DFT results

Co2InAg3Ru4 (space group Amm2) by DFT-PBEsol -> E_f 0.28 eV/atom
AgGaSe2O8 (space group #12) by DFT-HSE06 -> electron band mass 0.42 m0
Mo2ZnN (space group #194) by DFT-PBEsol -> N(E) within ~0.2 eV of EF 0.414 states/eV per atom, Voigt–Reuss–Hill shear modulus 79.75 GPa, Hill-averaged Young's modulus 215.0 GPa, elastic constant C11 307.1 GPa, elastic constant C12 227.6 GPa, elastic constant C13 164.9 GPa
ZrWTi3C5 (space group R3m) by DFT-r2SCAN -> N(E) within ~0.2 eV of EF 0.225 states/eV per atom
BaZnSb2 (space group #139) by DFT (LDA) (remark: doubtful: it includes the strain energy of another functional's geometry) -> E_f -0.61 eV/atom
TiNiCo2 (space group #123) by AM05 -> total magnetic moment per atom 0.41 Bohr magnetons per atom
CrCo2Ge (space group #123), biaxial ε∥ = +1.6%, (110) plane by OFR2 -> total magnetic moment per atom 1.00 Bohr magnetons per atom
LaCuO3 (space group #167), uniaxial strain ε = +2% along [11-20] by DFT-PBEsol -> volume per atom 11.3 Å3/atom; vs measured: unstrained LaCuO3 (R-3c): volume 11.54 Å³/atom (diffraction)
Au3PTe2S2 (space group Pc), on the lattice of Ag3PTe2S2 by DFT-PBEsol -> electron band mass 0.58 m0
Li2CuSbS4 (space group #7) by DFT-r2SCAN -> lattice parameter along the a axis 6.373 Å, unit-cell parameter b 6.694 Å, lattice parameter c 10.10 Å, mass density 3.240 g/cm³, mean distance to the closest neighbouring atom 2.335 Å, conventional unit-cell parameter β 128.9 degrees
Ni3Ag2In (space group #5), at 5 GPa by DFT (LDA) -> N(E) within ~0.2 eV of EF 0.765 states/eV per atom
ZrOs2Sn (space group #225) by DFT-PBEsol -> E_f -0.22 eV/atom